Compound & Space group & Case & Functional & Result & experiment \\
\hline
Mo6Fe11C5 & C2/m, #12 & - & r2SCAN & bulk modulus 210 GPa & - \\
Sr4CaAl9 & R-3m, #166 & - & r2SCAN & mass per unit volume 3.02 g/cm³; energy above the convex hull of competing phases 28 meV per atom; cohesive energy of the solid 3.25 eV atom⁻¹; DOS at the Fermi level 0.43 per eV per atom & - \\
orthorhombic Ta3N5 & - & - & r2SCAN, harmonic & lowest zone-centre optical mode frequency calculated with r2SCAN (negative if imaginary) 87 1/cm; r2SCAN frequency of the highest-lying Γ phonon before the LO-TO correction 898 1/cm; lowest cell-doubling phonon frequency (r2SCAN, negative if imaginary) 54 1/cm; max. imag. phonon freq. (r2SCAN, listed as negative, 0 if none) 0 1/cm; max. phonon freq. (r2SCAN) 955 1/cm; average phonon frequency (r2SCAN) 401 1/cm & Ta3N5 (orthorhombic Ta3N5, Cmcm): highest zone-centre phonon 910 cm⁻¹ (film, 300 K, Raman spectroscopy) \\
Ti6Ni7Al16 & Fm-3m & (331) surface, no spin & r2SCAN & E_surf 2.00 J/m2 & - \\
InSiO3 & P-31m, #162 & - & r2SCAN & mass per unit volume 4.75 g/cm³; energy above the convex hull of competing phases 74 meV per atom; cohesive energy of the solid 5.49 eV atom⁻¹ & - \\
ordered In0.125Ga0.875As & F-43m, #216 & (1 0 0) surface & r2SCAN & E_surf 0.89 J/m2 & - \\
SrPbO2 & C2/c, #15 & - & r2SCAN & G 33 GPa; tensile modulus 84 GPa & - \\
KCu2H3P2O8F2 & C2/m, #12 & - & r2SCAN+U+rVV10 & mass per unit volume 3.40 g/cm³; energy above the convex hull of competing phases 2 meV per atom & - \\